First-principles data

When Ag$_2$CrO$_2$(PO$_4$) (C2/m) is calculated with r2SCAN+U, the Cr atomic magnetic moment μ(Cr) is 0.90 μ_B.

When Ba2PdO3 (Immm) is calculated with DFT (r2SCAN), the V/N is 17.5 Å^3/atom. As measured, it has a volume of 17.39 Å³/atom (diffraction).

We ran r2SCAN+rVV10 on AcHAt$_2$ (R3m) and found that its computed band gap is 3.52 eV.

We ran DFT (r2SCAN) on an isolated Ru impurity in Er$_2$Ni$_2$Al (Immm) (remark: it replaces Ni) and found that its enthalpy of solution at saturation is 0.06 eV and its relaxation volume ΔV$_{rel}$ is 3.7 Å³ per solute atom.

When a random substitutional alloy of Ag$_{0.75}$Cu$_{2.25}$PS$_4$ (Pmn2$_1$) is calculated with hybrid DFT (HSE06), the computed band gap is 2.28 eV.

We ran hybrid DFT (HSE06) on a (001)-oriented surface of Cu$_3$In$_2$GaSe$_6$ (C2) (top layer CuInSe$_2$, then CuSe, from the bulk band edges) and found that its conduction band minimum below the vacuum level is 4.67 eV.

When a tin substitutional on indium in ordered In$_{0.25}$Al$_{0.75}$As (P-43m) is calculated with r2SCAN with HSE06 band edges, the trap level E$_t$ − E$_v$ (+1/0) is 1.97 eV and the trap depth E$_c$ − E$_t$ (+1/0) is 0.21 eV.

We ran DFT (r2SCAN) on a (110)-oriented surface of MgZnRhO$_4$ (Imma) (top layer a half layer of Zn, then MgRhO$_4$) and found that its site-projected magnetic moment of the outermost Rh atoms is 0.58 μ_B.

We ran r2SCAN+rVV10 with HSE06 band edges on a lithium substitutional on zinc in ordered ZnTe$_{0.5}$Se$_{0.5}$ (I-42d) (in the growth that favours it most) and found that its E$_f$(q = 0, E$_F$ = E$_{VBM}$) is 1.10 eV and its E$_f$(q = -1, E$_F$ = E$_{VBM}$) is 1.15 eV.

When a nitrogen interstitial defect in 4H-silicon carbide is calculated with r2SCAN with HSE06 band edges, the number of unpaired electrons per defect of charge +2 is 1, the number of unpaired electrons per defect of charge 0 is 1 and the number of unpaired electrons per defect of charge -1 is 0.00.

We ran DFT (r2SCAN) on a (10-10)-oriented surface of 4H-germanium (P6$_3$/mmc) (top layer Ge, then 2 Ge) and found that its specific surface energy is 1.06 J/m2. As measured, Ge (Fd-3m) has a surface energy of 1.06 J/m² ({111} implied).

When a (10-14)-oriented surface of calcite-type indium borate (top layer O, then InBO) is calculated with DFT (r2SCAN), the E$_{SS}$ − E$_V$ (filled surface states) is 0.56 eV, the unoccupied surface-state position below the conduction band edge is 0.16 eV and the half the trace of the surface stress tensor (tensile positive) is 2.1 N/m.

We ran r2SCAN with HSE06 band edges on an aluminum substitutional on germanium in pyroxene CaZnGe$_2$O$_6$ (remark: further charges may be stable) and found that its trap level E$_t$ − E$_v$ (0/−1) is 1.48 eV and its trap depth E$_c$ − E$_t$ (0/−1) is 3.02 eV.

We ran DD-RSH-CAM on an yttrium vacancy in Y$_3$ONS$_2$ (C2/m) (site 4i at 0.2 0 0.67) and found that its trap level E$_t$ − E$_v$ (+3/+2) is 0.86 eV, its trap depth E$_c$ − E$_t$ (+3/+2) is 2.95 eV, its trap level E$_t$ − E$_v$ (+2/+1) is 1.18 eV, its trap depth E$_c$ − E$_t$ (+2/+1) is 2.62 eV, its trap level E$_t$ − E$_v$ (+1/0) is 1.79 eV and its trap depth E$_c$ − E$_t$ (+1/0) is 2.02 eV.

When Rb$_2$ZrBr$_8$ (C2/m) is calculated with r2SCAN+rVV10, the exfoliation energy per unit area is 7.2 meV/Å^2, the exfoliation energy is 51 meV/atom, the exfoliation energy relative to a lower-energy bulk stacking is 9.6 meV/Å^2 and the monolayer ionization potential is 7.21 eV.

We ran r2SCAN+U on a (10-1)-oriented surface of CaNiH$_3$BP$_2$O$_{10}$ (C2/c) (top layer O (out of 3 O), then PO, H, 2 O (out of 3 O) and O) and found that its specific surface energy is 0.83 J/m2.